DFT (r2SCAN) gives M-gadolinium orthoniobate a bandgap pressure coefficient αP of -9.3 meV/GPa, a calculated derivative of the band gap with respect to ln V of 1.31 eV, a calculated direct-gap volume deformation potential aV of -1.00 eV, a slope of ln(magnetic moment) vs. ln(volume) of 0.02 and an incompressibility K of 140 GPa. In experiments on it, the bulk modulus is 164 GPa (powder, high-pressure X-ray diffraction).
r2SCAN+rVV10 predicts that C8H5F3N2 (P32) has a bandgap pressure coefficient αP of -117 meV/GPa, a calculated derivative of the band gap with respect to ln V of 1.34 eV, a calculated direct-gap volume deformation potential aV of 1.34 eV and an incompressibility K of 11.4 GPa.
DFT (r2SCAN) predicts that Ta₃NbV₄O₂₀ (Pm) has a bandgap pressure coefficient αP of 6.1 meV/GPa, a calculated derivative of the band gap with respect to ln V of -0.74 eV, a calculated direct-gap volume deformation potential aV of -0.23 eV and an incompressibility K of 121 GPa.
DFT (r2SCAN) gives Cs₃ScV₂O₈ (P3̄m1) a bandgap pressure coefficient αP of 9.1 meV/GPa, a calculated derivative of the band gap with respect to ln V of -0.50 eV, a calculated direct-gap volume deformation potential aV of -1.15 eV and an incompressibility K of 54.6 GPa.
r2SCAN+U+rVV10 gives NiRe2O8 (C2/m) a bandgap pressure coefficient αP of -210 meV/GPa, a calculated derivative of the band gap with respect to ln V of 2.04 eV, a calculated direct-gap volume deformation potential aV of 2.10 eV, a slope of ln(magnetic moment) vs. ln(volume) of 0.00 and an incompressibility K of 9.8 GPa.
DFT (r2SCAN) predicts that MgPdTeO₆ (P3̄1c) has a bandgap pressure coefficient αP of 8.0 meV/GPa, a calculated derivative of the band gap with respect to ln V of -0.98 eV, a calculated direct-gap volume deformation potential aV of -0.96 eV and an incompressibility K of 122 GPa.
r2SCAN+rVV10 gives C₁₇H₂₀O (Cc) a bandgap pressure coefficient αP of -65.3 meV/GPa, a calculated derivative of the band gap with respect to ln V of 0.70 eV, a calculated direct-gap volume deformation potential aV of 0.58 eV and an incompressibility K of 10.7 GPa.
r2SCAN+U gives MgCoF₆ (R3̄) a bandgap pressure coefficient αP of -19.7 meV/GPa, a calculated derivative of the band gap with respect to ln V of 0.74 eV, a calculated direct-gap volume deformation potential aV of 1.15 eV, a slope of ln(magnetic moment) vs. ln(volume) of 0.16 and an incompressibility K of 37.4 GPa.
DFT (r2SCAN) gives Na3Ca2AuO6 (C2/m) a bandgap pressure coefficient αP of -4.1 meV/GPa, a calculated derivative of the band gap with respect to ln V of 0.32 eV, a calculated direct-gap volume deformation potential aV of 0.18 eV and an incompressibility K of 79.2 GPa.
DFT (r2SCAN) gives Mg₂ZrO₄ (C2/m) a bandgap pressure coefficient αP of 17.5 meV/GPa, a calculated derivative of the band gap with respect to ln V of -2.40 eV, a calculated direct-gap volume deformation potential aV of -2.40 eV and an incompressibility K of 138 GPa.
r2SCAN+rVV10 gives Ge2SiF8 (C2/m) a bandgap pressure coefficient αP of -57.9 meV/GPa, a calculated derivative of the band gap with respect to ln V of 1.49 eV, a calculated direct-gap volume deformation potential aV of 1.40 eV and an incompressibility K of 25.8 GPa.
DFT (r2SCAN) predicts that Ca₆SnO₈ (Fm3̄m) has a bandgap pressure coefficient αP of 37.2 meV/GPa, a calculated derivative of the band gap with respect to ln V of -4.03 eV, a calculated direct-gap volume deformation potential aV of -4.03 eV and an incompressibility K of 108 GPa.
r2SCAN+rVV10 gives Ag₃SbTe₃ (R3c) a bandgap pressure coefficient αP of -60.7 meV/GPa, a calculated derivative of the band gap with respect to ln V of 2.33 eV, a calculated direct-gap volume deformation potential aV of -0.15 eV and an incompressibility K of 38.3 GPa.
r2SCAN+rVV10 gives Cs₃TeO₄F (P4̄3m) a bandgap pressure coefficient αP of 10.4 meV/GPa, a calculated derivative of the band gap with respect to ln V of -0.28 eV, a calculated direct-gap volume deformation potential aV of -0.31 eV and an incompressibility K of 27.0 GPa.
r2SCAN+rVV10 predicts that DyAg(C₂O₄)(SO₄)·H₂O (C2/m) (remark: 4f levels left out) has a bandgap pressure coefficient αP of -50.7 meV/GPa, a calculated derivative of the band gap with respect to ln V of 3.25 eV, a calculated direct-gap volume deformation potential aV of 3.50 eV and an incompressibility K of 64.1 GPa.
DFT (r2SCAN) predicts that Sr(N₃)F (P2₁/m) has a bandgap pressure coefficient αP of -0.4 meV/GPa, a calculated derivative of the band gap with respect to ln V of 0.01 eV, a calculated direct-gap volume deformation potential aV of -0.05 eV and an incompressibility K of 30.6 GPa.
r2SCAN+U gives Mn₂VSbO₆ (P2₁/c) a bandgap pressure coefficient αP of -4.4 meV/GPa, a calculated derivative of the band gap with respect to ln V of 0.82 eV, a calculated direct-gap volume deformation potential aV of 0.84 eV, a slope of ln(magnetic moment) vs. ln(volume) of 0.12 and an incompressibility K of 186 GPa.
DFT (r2SCAN) predicts that LiDyO2 (P21/c) (remark: 4f levels left out) has a bandgap pressure coefficient αP of 51.3 meV/GPa, a calculated derivative of the band gap with respect to ln V of -5.62 eV, a calculated direct-gap volume deformation potential aV of -5.59 eV and an incompressibility K of 110 GPa.
DFT (r2SCAN) predicts that TiAuAl (F4̄3m) has a bandgap pressure coefficient αP of 10.4 meV/GPa, a calculated derivative of the band gap with respect to ln V of -1.36 eV, a calculated direct-gap volume deformation potential aV of -0.98 eV and an incompressibility K of 131 GPa.
DFT (r2SCAN) gives Bi₂GaTaO₇ (Imma) a bandgap pressure coefficient αP of 0.3 meV/GPa, a calculated derivative of the band gap with respect to ln V of -0.05 eV, a calculated direct-gap volume deformation potential aV of -0.05 eV and an incompressibility K of 182 GPa.
r2SCAN+rVV10 predicts that WSe₂ (tungsten(IV) selenide) (P6̄m2) has a bandgap pressure coefficient αP of -96.8 meV/GPa, a calculated derivative of the band gap with respect to ln V of 3.43 eV, a calculated direct-gap volume deformation potential aV of -0.36 eV and an incompressibility K of 35.4 GPa. Measurements on WSe2 (P63/mmc) find a bulk modulus of 72 GPa.
r2SCAN+rVV10 predicts that RuBi₄Br₂ (C2/m) has a bandgap pressure coefficient αP of -160 meV/GPa, a calculated derivative of the band gap with respect to ln V of 2.89 eV, a calculated direct-gap volume deformation potential aV of 2.85 eV and an incompressibility K of 18.1 GPa.
r2SCAN+U gives CoRh₂GeO₆ (R3) a bandgap pressure coefficient αP of 13.4 meV/GPa, a calculated derivative of the band gap with respect to ln V of -3.03 eV, a calculated direct-gap volume deformation potential aV of -2.62 eV, a slope of ln(magnetic moment) vs. ln(volume) of 0.00 and an incompressibility K of 226 GPa.
DFT (r2SCAN) predicts that Cu₃O₃F (P1̄) has a bandgap pressure coefficient αP of 12.7 meV/GPa, a calculated derivative of the band gap with respect to ln V of -1.21 eV, a calculated direct-gap volume deformation potential aV of -1.20 eV, a slope of ln(magnetic moment) vs. ln(volume) of -0.69 and an incompressibility K of 95.4 GPa.